First-principles data

We ran DFT (PBE) on Ti3Zn [Pmm2, orthorhombic] (+0.75% equibiaxial strain in (001)) and found that its density of states within about 0.2 eV of the Fermi level is 1.097 states/eV per atom, its mean Fermi velocity is 1.410 10⁵ m/s, its energy relative to the unstrained cell is 0.719 meV/atom and its mean in-plane stress, positive in tension is 1.418 GPa.
We ran rev-vdW-DF2 on Hf2TiSe6 [P-3m1] and found that its density of states within about 0.2 eV of the Fermi level is 0.157 states/eV per atom.
When GaAl [Cm, monoclinic] (applied [001]–[010] shear of +4.5%) is calculated with r2SCAN meta-GGA, the density of states within about 0.2 eV of the Fermi level is 0.363 states/eV per atom.
We ran DFT (PBEsol) on Pt5InP [P4/mmm, tetragonal] and found that its density of states within about 0.2 eV of the Fermi level is 0.194 states/eV per atom.
We ran DFT (PBEsol) on WC-type niobium nitride (under 8 GPa pressure) and found that its density of states within about 0.2 eV of the Fermi level is 0.118 states/eV per atom.
We ran LDA (VWN) on TiNbN2 [P4/mmm, tetragonal] and found that its density of states within about 0.2 eV of the Fermi level is 0.432 states/eV per atom and its mean Fermi velocity is 8.379 10⁵ m/s.
When Zr2CSn MAX phase (+1.5% equibiaxial strain in (0001)) is calculated with r2SCAN meta-GGA, the density of states within about 0.2 eV of the Fermi level is 0.360 states/eV per atom, the energy relative to the unstrained cell is 6.339 meV/atom and the mean in-plane stress, positive in tension is 3.819 GPa.
When Ta5CN4 [R-3m] (at 4.5 GPa) is calculated with revPBE, the density of states within about 0.2 eV of the Fermi level is 0.370 states/eV per atom.
We ran AM05 on Ta3Ti2C5 [C2/m, monoclinic] (uniaxial strain ε = -0.75% along [010]) and found that its density of states within about 0.2 eV of the Fermi level is 0.305 states/eV per atom.
We ran DFT (PBEsol) on LaRu2Cd2B [P4/mmm, tetragonal] (+4.5% equibiaxial strain in (001)) and found that its density of states within about 0.2 eV of the Fermi level is 0.509 states/eV per atom, its energy relative to the unstrained cell is 50.42 meV/atom and its mean in-plane stress, positive in tension is 9.572 GPa.
When TiW [Pm-3m, cubic] is calculated with revPBE, the density of states within about 0.2 eV of the Fermi level is 1.688 states/eV per atom and the mean Fermi velocity is 4.405 10⁵ m/s.
When CuAuSn8 [C222, orthorhombic] is calculated with DFT (PBEsol), the density of states within about 0.2 eV of the Fermi level is 0.457 states/eV per atom.
When MnFe4Pt5 [P2/m] is calculated with r2SCAN+rVV10 (remark: not the ground state), the density of states within about 0.2 eV of the Fermi level is 0.578 states/eV per atom, the spin polarisation near the Fermi level is -46.52 % and the largest spin moment on one atom is 3.867 μB.
We ran DFT (PBEsol) on LaB6 [Pm-3m] (on the lattice of EuB6) and found that its density of states within about 0.2 eV of the Fermi level is 0.129 states/eV per atom.
When Ge7C3 [Imm2] is calculated with DFT (PBEsol) (remark: doubtful), the density of states within about 0.2 eV of the Fermi level is 0.065 states/eV per atom.
When Cu3Au-type Pd3Mn is calculated with DFT (PBE), the density of states within about 0.2 eV of the Fermi level is 0.958 states/eV per atom, the spin polarisation near the Fermi level is -14.95 % and the largest spin moment on one atom is 3.936 μB. Experiment gives Pd3Mn (tetragonal, I4/mmm) an ordered moment of 4.1 μB (for Mn, 77 K).
When In2O (indium suboxide) [Pn-3m, cubic] is calculated with r2SCAN meta-GGA, the density of states within about 0.2 eV of the Fermi level is 0.440 states/eV per atom.
When a two-dimensional (2D) nanosheet of TaWS2Se2 is calculated with DFT (PBE), the density of states within about 0.2 eV of the Fermi level is 0.424 states/eV per atom.
We ran DFT (PBEsol) on SrFeNO2 [P4/mmm, tetragonal] (under 7.5 GPa pressure) and found that its density of states within about 0.2 eV of the Fermi level is 0.437 states/eV per atom, its spin polarisation near the Fermi level is -13.98 % and its largest spin moment on one atom is 1.775 μB.
We ran DFT (PBE) on a sheet of SnGeTe4 and found that its density of states within about 0.2 eV of the Fermi level is 0.630 states/eV per atom.
We ran DFT (PBE) on As4S3Te3 [Immm, orthorhombic] (cell parameters taken from Sb4S3Te3) (remark: doubtful: a control may not isolate what it is meant to, or may not be quite as described) and found that its density of states within about 0.2 eV of the Fermi level is 0.634 states/eV per atom.
We ran DFT (PBE) on Ta2NbC3 [Immm, orthorhombic] and found that its density of states within about 0.2 eV of the Fermi level is 0.314 states/eV per atom.
When Ge3Sn [P-4m2, tetragonal] (+1% equibiaxial strain in (100)) is calculated with DFT (PBE), the density of states within about 0.2 eV of the Fermi level is 0.072 states/eV per atom, the energy relative to the unstrained cell is 1.621 meV/atom and the mean in-plane stress, positive in tension is 1.067 GPa.
We ran AM05 on MnAu2 [I4/mmm, tetragonal] (-3% equibiaxial strain in (001)) and found that its density of states within about 0.2 eV of the Fermi level is 0.306 states/eV per atom, its mean Fermi velocity is 8.324 10⁵ m/s, its spin polarisation near the Fermi level is -1.03 %, its largest spin moment on one atom is 3.736 μB, its energy relative to the unstrained cell is 13.96 meV/atom and its mean in-plane stress, positive in tension is -4.360 GPa. When unstrained MnAu2 (I4/mmm) is measured, the ordered moment is 3.6 μB (powder, for Mn, 0 K, neutron diffraction).
We ran DFT (PBE) on a two-dimensional (2D) nanosheet of WMoTe4 and found that its density of states within about 0.2 eV of the Fermi level is 0.173 states/eV per atom.
We ran revTPSS on FeCo3 [Cmmm] (+2.4% biaxial strain in the (001) plane) and found that its density of states within about 0.2 eV of the Fermi level is 0.897 states/eV per atom, its mean Fermi velocity is 3.251 10⁵ m/s, its spin polarisation near the Fermi level is -66.81 % and its largest spin moment on one atom is 2.556 μB.
When HfTaTiN3 [Imm2, orthorhombic] is calculated with DFT (PBE), the density of states within about 0.2 eV of the Fermi level is 0.360 states/eV per atom.
When TiMo [R-3m, rhombohedral] (under 6 GPa pressure) is calculated with DFT (PBEsol), the density of states within about 0.2 eV of the Fermi level is 1.185 states/eV per atom and the mean Fermi velocity is 4.362 10⁵ m/s.
When Fe2Co2Mn [I4mm, tetragonal] is calculated with rSCAN, the density of states within about 0.2 eV of the Fermi level is 1.423 states/eV per atom.
We ran r2SCAN meta-GGA on Pt3CoGeSi3 [Pm] (at 5 GPa) and found that its density of states within about 0.2 eV of the Fermi level is 0.251 states/eV per atom.
When Pb2Si3C3Sn2 [R3m, rhombohedral] is calculated with r2SCAN meta-GGA, the density of states within about 0.2 eV of the Fermi level is 0.219 states/eV per atom.
When BiVS4 [P2/m, monoclinic] (+2% equibiaxial strain in (100)) is calculated with DFT-LDA, the density of states within about 0.2 eV of the Fermi level is 0.383 states/eV per atom.